Formula	Space group	System	Functional	Remark	Result	lab value
monoclinic CoNiGeSi	P2<sub>1</sub>, No. 4	biaxially strained by +1.6% in the (001) plane, cell otherwise fixed	PBE	-	density of electronic states g(E) within roughly 0.2 eV on either side of the Fermi level 0.511 states/eV per atom; energy difference ΔE with respect to the unstrained lattice 6.609 meV atom⁻¹; mean in-plane stress σ<sub>∥</sub> (positive = tensile) 5.242 GPa	-
cubic Li<sub>2</sub>PdAl	F-43m, No. 216	same cell size and shape as Li<sub>2</sub>AgAl	PBEsol	-	density of electronic states g(E) within roughly 0.2 eV on either side of the Fermi level 0.392 states/eV per atom; avg. Fermi velocity v<sub>F</sub> 8.132 10⁵ m/s	-
Zn2SSe	R3m	-	PBEsol	-	lowest zone-center optical phonon frequency (negative if imaginary) 59.29 cm⁻¹	-
tetragonal HfTiNbN<sub>3</sub>	I4mm, No. 107	biaxially strained by +3% in the (110) plane, cell otherwise fixed	PBEsol	-	⟨d<sub>NN</sub>⟩ 2.160 Å; smallest first-neighbour distance of titanium 2.148 Å; first-shell Ti bond distance (max.) 2.395 Å	-
In2GaBP4	Pm	-	LDA	doubtful: it includes the strain energy of another functional's geometry	E<sub>form</sub> -0.10 eV/atom	-
dhcp Pd	P6<sub>3</sub>/mmc, No. 194	-	PET-OMAD-S (machine-learned potential)	-	lowest zone-center optical phonon frequency (negative if imaginary) 51.84 cm⁻¹	-
orthorhombic AuCuNiSn	Pmn2<sub>1</sub>, No. 31	-	MS2	doubtful: it includes the strain energy of another functional's geometry	E<sub>form</sub> -0.07 eV/atom	-
trigonal WSnS<sub>3</sub>Se	P3m1, No. 156	-	PBE+D3(BJ)	-	mass density 6.560 g/cm3; ⟨d<sub>NN</sub>⟩ 2.525 Å; length of lattice vector a 3.398 Å; c-axis lattice parameter 12.09 Å; mean distance between the tin site and the 6 closest atoms 2.558 Å	-
GeSi3O8	Pmmm	+2.4% biaxial strain in the (001) plane, other dimensions held	vdW-DF-cx	-	calculated electronic band gap 2.73 eV	-
orthorhombic ScAlTe<sub>2</sub>H<sub>2</sub>	Pmm2, No. 25	pressure: 12 GPa	PBEsol	-	first-shell H bond distance (max.) 1.929 Å; (V − V<sub>0</sub>)/V<sub>0</sub> -15.37 %	-
rhombohedral NiBi<sub>2</sub>PbO<sub>6</sub>	R3, No. 146	-	MACE-MPA-0 (machine-learned potential)	-	compression modulus 96 GPa	-
A15 Nb<sub>3</sub>Sn	-	-	PBEsol	doubtful: the average over energy may be far from the value at the Fermi level itself, and can even change the other way	density of electronic states g(E) within roughly 0.2 eV on either side of the Fermi level 1.447 states/eV per atom	-
MgZnO2	R-3m	-	PET-OMAD-S (machine-learned potential)	without LO-TO splitting	highest optical phonon frequency at Γ 535 cm⁻¹	-
GeSb<sub>2</sub>S<sub>4</sub>	-	sheet, both in-plane lattice constants changed by +1%	r2SCAN	doubtful	ionization potential (IP) 5.14 eV	-
tetragonal CaZnZr<sub>2</sub>O<sub>6</sub>	P4/mmm, No. 123	-	rigid-ion Morse (force field)	-	arithmetic mean of the Voigt and Reuss shear moduli 95.39 GPa; Hill-averaged Young's modulus 243.9 GPa; second-order elastic constant C<sub>11</sub> 428.9 GPa; second-order elastic constant C<sub>12</sub> 60.71 GPa; second-order elastic constant C<sub>13</sub> 60.47 GPa; second-order elastic constant C<sub>33</sub> 428.7 GPa	-
MgZn5O6	Cm	-2.25% biaxial strain in the (001) plane	HSE06@PBE	-	calculated electronic band gap 2.83 eV	-
cubic KVH<sub>3</sub>	Pm-3m, No. 221	-	LDA (VWN)	-	calculated electronic band gap 1.17 eV	-
double perovskite Ba<sub>2</sub>NiWO<sub>6</sub>	-	-	PBE0	-	magnetic moment 0.20 μB/atom	-
GaAlP2	R3m	-	PBE	-	mean atomic volume 20.9 Å³ per atom	-
trigonal VMoN<sub>2</sub>	P3m1, No. 156	(0001)-plane biaxial strain: -1%	PBEsol	-	mean atomic volume 9.0 Å³ per atom	-
orthorhombic NaK<sub>3</sub>H<sub>4</sub>	Pmmm, No. 47	-	LDA	-	compression modulus 19 GPa	-
rhombohedral Cs<sub>2</sub>CdS<sub>2</sub>O<sub>6</sub>	R-3m, No. 166	-	SevenNet-0+D3(BJ) (machine-learned potential)	-	lowest zone-center optical phonon frequency (negative if imaginary) 66.74 cm⁻¹	-
TiSiC2	P63mc	+1.6% biaxial strain in the (11-20) plane	WC	-	hole effective mass (harmonic mean over directions) 1.476 mₑ	-
α-PbO2-type SnO<sub>2</sub>	Pbcn, No. 60	-	PET-OMat-S (machine-learned potential)	-	mean atomic volume 12.4 Å³ per atom	SnO2 (P42/mnm): volume 11.91 Å³/atom (diffraction)